DFT results

PBEsol run on rhombohedral ordered Sn0.3Ge0.7 (R3m) finished: mean atomic volume = 26 A^3/atom
GFN1-xTB (tight binding) run on V3C2N (Immm), +0.5% biaxial strain in the (001) plane finished: mean atomic volume = 9 A^3/atom
PBEsol run on Li5NBr2 (Immm) finished: mean atomic volume = 17 A^3/atom
r2SCAN run on L10 PdMn (P4/mmm) finished: mean atomic volume = 15 A^3/atom; vs experiment: volume 14.84 Å³/atom (diffraction)